Computed values

With DFT (PBE), we obtain for rock-salt scandium(III) nitride(110) surface (film 9.6 angstroms in thickness) an E_vac − E_CBM of 2.92 eV.
With DFT (PBEsol), we obtain for HfNbC2(11-20) surface in P-6m2, No. 187 (film 9.6 angstroms in thickness) a density of states within about 0.2 eV of the Fermi energy of 0.617 states/eV per atom.
Calculations on the (110) surface of orthorhombic tridymite (SiO2) in C2221 (4.4 Å film) with DFT (PBEsol) yield an average nearest-neighbour interatomic distance of 1.632 angstrom, a z_max − z_min of the slab's atomic positions of 2.264 angstrom and a shortest interatomic contact of 1.613 angstrom.
Calculations on Sc4AlGaN6 in C2/m with PET-OMat-S (machine-learned potential) yield a V/N of 10.8 Å3/atom.
With DFT (PBEsol), we obtain for In2Ga2P3Bi(010) surface in Cm, No. 8 (film 4.1 angstroms in thickness) a theoretical lowest direct bandgap of 1.540 eV.
With PET-MAD-S 1.6 (machine-learned potential), we obtain for the (11-20) surface of TiTaCAl in R3m (6.1 Å film) a specific surface energy of 2.81 J/m².
Calculations on C40 vanadium disilicide(0001) surface (film 4.2 angstroms in thickness) with r2SCAN meta-GGA yield a WF of 4.36 eV. When VSi2 (P6422) is measured, the work function is 4.63 eV (photoemission in ultrahigh vacuum).
Calculations on ordered Ge0.5Sn0.5O2(010) surface in Cmmm, No. 65 (film 9.8 angstroms in thickness) with DFT (PBEsol) yield an average nearest-neighbour interatomic distance of 1.934 angstrom, a z_max − z_min of the slab's atomic positions of 9.020 angstrom and a shortest interatomic contact of 1.846 angstrom.
With optB88-vdW, we obtain for a sheet of HfSeTe in P3m1 (4 layers) a density of states within about 0.2 eV of the Fermi energy of 0.190 states/eV per atom.
Calculations on a (11-20)-oriented surface of trimagnesium diphosphide (Mg3P2) in P-3m1, No. 164 (film 6.2 angstroms in thickness) with DFT (PBEsol) yield a specific surface energy of 0.99 J/m².
Calculations on Ta2NbIr(110) surface in Fm-3m, No. 225 (film 9.0 angstroms in thickness) with WC yield a density of states within about 0.2 eV of the Fermi energy of 0.796 states/eV per atom.
With r2SCAN+D3(BJ)-ATM, we obtain for B2 ZrRu in Pm-3m, No. 221 a density of states within about 0.4 eV of the Fermi energy of 0.297 states/eV per atom.
Calculations on the neutral Si vacancy (site 4 of 7) in VW4Ge3Si7 in Cm, No. 8 (30-atom simulation cell) with DFT-LDA yield a density of states within about 0.4 eV of the Fermi energy of 0.385 states/eV per atom.
With DFT (PBE), we obtain for the (010) surface of Pt2GeSi in P21/m (3.7 Å film) a density of states within about 0.2 eV of the Fermi energy of 0.566 states/eV per atom.
With DFT-LDA, we obtain for a sheet of Sc2SeTe2 in R-3m, No. 166 (2L) an energy of cleavage of 0.27 J/m².
With r2SCAN+D3(BJ), we obtain for a Bi atom occupying a Te lattice site (3-fold site) in rhombohedral antimony tritelluride in R-3m, No. 166 (1-in-21 replacement) (remark: doubtful: the k-mesh, or the interpolation on it, may be too coarse) a cell length c of 30.97 angstrom.